Simulation summary

Al (space group Fm-3m), -1.2% uniaxial strain along [111]; DFT (r2SCAN); ρ_ab (phonon-limited, 300 K) 2.100 micro-ohm cm; phonon-induced electrical resistivity in the c direction at 300 K 2.180 micro-ohm cm; λ_e-ph 0.375; electron mean free path λ (300 K) 27.23 nm [experimental value: unstrained Al (Fm-3m): resistivity = 2.7 μΩ cm, resistivity = 2.65 μΩ cm (bulk metal), electron–phonon coupling constant = 0.4 (approximate)]
ε-In2S3, +0.5% biaxial strain in the (10-10) plane; hybrid DFT (HSE06); c lattice constant 17.75 Å; mass per unit volume 4.865 g cm⁻³; average nearest-neighbor distance 2.561 Å; shortest bond length from In to its first coordination sphere 2.559 Å; largest In–ligand distance in the first coordination shell 2.719 Å; relative change in the (10-10) interplanar spacing -0.485 % [experimental value: unstrained In2S3 (R-3c): a = 6.561, c = 17.57 Å (diffraction); unstrained In2S3 (β, I41/amd): density = 4.63 g/cm³ (300 K)]
Ta2GaB (space group P63/mmc); N12; average DOS within approximately ±0.2 eV of the Fermi level 0.219 states/eV per atom
VClBr3 (space group Pmn21, No. 31); r²SCAN+rVV10; net spin moment 0.20 μB/atom
AlB2-type TaB2, -1% uniaxial strain along [11-20]; DFT (PBEsol); average DOS within approximately ±0.2 eV of the Fermi level 0.337 states/eV per atom; average electron speed at the Fermi level 8.834 10⁵ m/s; strain energy 1.517 meV atom⁻¹; σ_uniaxial (tensile > 0) -5.561 GPa
Ga2TeS (space group P63mc, No. 186), +2.4% biaxial strain in the (0001) plane; r²SCAN+D3(BJ) (remark: without LO-TO splitting); maximum zone-center phonon frequency (no LO-TO splitting) 298 cm-1
ZnNiAs (space group F-43m, No. 216); OFR2; average DOS within approximately ±0.2 eV of the Fermi level 0.427 states/eV per atom; average electron speed at the Fermi level 6.772 10⁵ m/s
Au2Pd3La (space group P6/mmm, No. 191); DFT (LDA); average DOS within approximately ±0.4 eV of the Fermi level 0.471 states/eV per atom
Sb4O4TeS (space group Cmmm, No. 65); r²SCAN+rVV10; formation enthalpy -0.87 eV/atom
LiKS (space group P-6m2, No. 187); DFT (r2SCAN); formation enthalpy -1.37 eV/atom
Pb4S3O5 (space group P1); rev-vdW-DF2 (remark: doubtful: it includes the strain energy of another functional's geometry); formation enthalpy -0.55 eV/atom
SnV3C2 (space group P63/mmc, No. 194); MS0; average DOS within approximately ±0.4 eV of the Fermi level 0.750 states/eV per atom
In3AlN2As2 (space group C2); DFT (LDA); average volume per atom 18.9 A^3/atom
NaBaAgSnSe4 (space group I-4); TM; electron effective mass m* 0.23 m₀
In6P3As2Sb (space group Pmm2, No. 25); HSEsol; calculated energy gap 0.63 eV
Co2P2SeS (space group P21, No. 4); hybrid DFT (HSE06); formation enthalpy -0.52 eV/atom
Ti3Ir2Ga3 (space group P-62m); PET-OMAD-S (machine-learned potential); incompressibility 157 GPa
Zn2GeTe4 (space group I-4, No. 82); HSEsol; lowest optical-branch frequency at the BZ center (negative for an imaginary mode) 57.09 cm-1
Al4NbZr (space group F-43m, No. 216), +0.5% biaxial strain in the (001) plane; MS0; average volume per atom 16.8 A^3/atom
Ca2MnO3 (space group P-3m1); PBEsol+DMFT; long-time d-shell moment in the paramagnet (maximum over sites) 4.865 Bohr magnetons; max. instantaneous d moment 4.879 Bohr magnetons
Zn2PtMg3 (space group P4/mmm, No. 123); r²SCAN+SOC; average volume per atom 16.7 A^3/atom
InAlSc (space group F-43m, No. 216); MS-PBEl; formation enthalpy -0.13 eV/atom
AlPd2 (space group I4/mmm, No. 139); DFT (r2SCAN); mass per unit volume 9.260 g cm⁻³; average nearest-neighbor distance 2.560 Å; cell parameter a 2.931 Å; c lattice constant 10.02 Å; mean bond length between the Pd site and its 13 nearest neighbours 2.807 Å [experimental value: AlPd2 (Pnma): density = 9.339 g/cm³ (X-ray)]
SnCs2BrCl3I2 (space group Fmm2, No. 42); hybrid DFT (HSE06); cell parameter a 10.84 Å; unit-cell parameter b 11.39 Å; c lattice constant 11.51 Å; mass per unit volume 3.858 g cm⁻³; average nearest-neighbor distance 2.892 Å; average distance between Cs and its 12 nearest neighbours 3.987 Å
V2LuErO8 (space group I-4, No. 82); DFT (PBEsol); mass per unit volume 6.996 g cm⁻³; average nearest-neighbor distance 1.822 Å; cell parameter a 4.973 Å; c lattice constant 10.98 Å; mean bond length between the Er site and its 8 nearest neighbours 2.330 Å
Bi4As2Se3 (space group P-3m1, No. 164), -2% uniaxial strain along [1-100]; HSE06+D3 (remark: without LO-TO splitting); maximum zone-center phonon frequency (no LO-TO splitting) 188 cm-1
RbCsMgCl4 (space group I4mm); PET-OMat-S (machine-learned potential); incompressibility 18 GPa
CSe2 (space group Cmce, No. 64), at 1.5 GPa; DFT (LDA) (remark: without LO-TO splitting); maximum zone-center phonon frequency (no LO-TO splitting) 1287 cm-1
InEr3O (space group Pm-3m, No. 221); WC; net spin moment 1.43 μB/atom
MgRbSbI6 (space group P312, No. 149), at 8 GPa; hybrid DFT (HSE06); lowest optical-branch frequency at the BZ center (negative for an imaginary mode) -41.57 cm-1
PbSnMo2O8 (space group P21, No. 4); PET-OMAD-S (machine-learned potential); arithmetic mean of the Voigt and Reuss shear moduli 14.86 GPa; E_Hill 35.06 GPa; maximum zone-centre vibrational frequency of the computational cell 905.9 cm-1; energy of mixing ΔE_mix (reference states: MoSnO4 and MoPbO4, both in space group P213) -0.729 meV atom⁻¹; Voigt-Reuss-Hill Poisson ratio ν_VRH 0.179; speed of sound (longitudinal, polycrystalline) 2.635 km s⁻¹
SnSi4Ge2C (space group Cm, No. 8), -1.5% biaxial strain in the (001) plane; DFT (r2SCAN) (remark: without LO-TO splitting); maximum zone-center phonon frequency (no LO-TO splitting) 736 cm-1